Computed values

Within r2SCAN+rVV10, K2BiAs [P2_12_12_1] is found to have a bulk modulus of 18 GPa.
Within the learned potential PET-MAD, at its own relaxed structure and not DFT's, Sr2TaWO6 [C2/m] is found to have a volume in a learned potential, at its own relaxed structure of 12.83 Å³ per atom, a formation energy in a learned potential, at its own relaxed structures of -2.883 eV per atom and an energy above rivals in a learned potential, at its own relaxed structures of 152 meV per atom.
Ta2V3Os3 [C2] (no spin) was studied in DFT-r2SCAN, where its density equals 15.18 g/cm³, its cohesive energy equals 7.11 eV/atom and its states at Fermi level equals 0.72 per eV per atom.
Within PBE+U, NiReF6 [I4/m] is found to have an energy of formation of -2.3 eV per atom.
Within DFT-r2SCAN, Mn5Ge2P [Cmcm] (remark: the magnetic order is undecided) is found to have a largest atomic moment of 3.33 μB, a magnetisation of 1.61 T, a size of the spin polarisation at Fermi level of 11 % and a lead of parallel spins over the best other order of 3 meV per magnetic atom.
Ba3SrNb2O9 [P-3m1] was studied in DFT-r2SCAN, where its density equals 5.86 g/cm³, its energy above competing phases equals 8 meV/atom and its cohesive energy equals 6.27 eV/atom.
Within DFT-HSE06, TlHgCl3 [Pnma] is found to have a theoretical band gap of 3.5 eV. In the lab, it shows a band gap of 2.74 eV (single crystal, 292 K, optical absorption edge).
Th6PdSi2 [I4/mcm] was studied in DFT-r2SCAN, where its net moment equals 0.0 μB per atom.
Within DFT-r2SCAN, Mg3IrO6 [R-3] is found to have a theoretical least direct gap of 0.79 eV.
NdPt2B [P6_222] was studied in DFT-PBE (remark: 4f moments left out), where its net moment equals 0.0 μB per atom.
MnVO4 [Cc] was studied in r2SCAN+U, where its volume equals 11 Å³ per atom.
Within DFT-r2SCAN, Cs2CdGe [P6_3/mmc] is found to have a density of 3.41 g/cm³, an energy above competing phases of 84 meV/atom, a cohesive energy of 1.68 eV/atom and a states at Fermi level of 0.57 per eV per atom.
HgIn6Bi2 [R-3m] was studied in time-dependent LDA, where its main peak of electron energy loss by TDDFT equals 11.4 eV.
Within DFT-HSE06, Cs2RbAs [P6_3/mmc] is found to have a theoretical band gap of 0.5 eV.
NbVO2 [R-3m] (treated as non-magnetic) was studied in DFT-r2SCAN, where its density equals 6.53 g/cm³, its cohesive energy equals 6.37 eV/atom and its states at Fermi level equals 0.53 per eV per atom.
K3WN3 [C2/m] was studied in DFT-HSE06, where its theoretical band gap equals 2.1 eV.
Within r2SCAN+U, Ca2CrVO6 [Ima2] is found to have a theoretical least direct gap of 1.26 eV.
Within r2SCAN+rVV10, BePO3F [P21] is found to have a theoretical band gap of a free layer of 7.54 eV.
Within DFT-r2SCAN, Hf2Al3C4 [R-3m] is found to have a density of 7.64 g/cm³, an energy above competing phases of 16 meV/atom, a cohesive energy of 6.60 eV/atom and a states at Fermi level of 0.09 per eV per atom.
Within DFT-r2SCAN, CsAlTiO4 [Imm2] is found to have a theoretical band gap of 4.5 eV.
B2O3 [I2_13] (treated as non-magnetic) was studied in DFT-PBE, where its theoretical least direct gap equals 6.16 eV.
Within DFT-HSE06, vacancy-ordered double perovskite Cs2TeCl6 [Fm-3m] is found to have a theoretical least direct gap of 3.52 eV.
Ni7O8 [Fm-3m] (temperature: 1600) was studied in PET-OMat, where its mean linear thermal expansion from 300 K to 1600 K in dynamics under a universal potential equals 15.5 10⁻⁶/K and its largest less least expansion among the cell's axes, from 300 K to 1600 K, in dynamics under a universal potential equals 0.0 10⁻⁶/K.
Li2SiO3 [Cmc21] was studied in DFT-HSE06, where its volume equals 10 Å³ per atom. Experimentally, it has a volume of 9.84 Å³/atom (diffraction).
Within DFT-r2SCAN, Cs2MgGe4 [F-43m] is found to have a volume of 32 Å³ per atom.
HgSeS2 [C2] was studied in r2SCAN+rVV10, where its density equals 5.89 g/cm³, its energy above competing phases equals 58 meV/atom and its cohesive energy equals 2.45 eV/atom.
FeOCl [Pmmn] was studied in DFT-r2SCAN, where its energy of formation equals -1.4 eV per atom. As measured, it has a formation enthalpy of -407.1 kJ/mol (298 K).
Within DFT-r2SCAN, KAu2As4 [I4/mmm] is found to have a net moment of 0.0 μB per atom.
KRuO2F [I4_1/a] was studied in r2SCANh, where its theoretical band gap equals 1.2 eV.
Sc2CdC [P6_3/mmc] was studied in DFT-r2SCAN, where its net moment equals 0.2 μB per atom.
Within DFT-PBE, CsLi3F4 [P-62c] is found to have a net moment of 0.0 μB per atom.
Within DFT-r2SCAN, ZnFe2O4 [R3m] is found to have a density of 5.40 g/cm³, an energy above competing phases of 32 meV/atom and a cohesive energy of 4.81 eV/atom. When ZnFe2O4 (franklinite, spinel, Fd-3m) is measured, the density is 5.32 g/cm³ (specific gravity of mineral).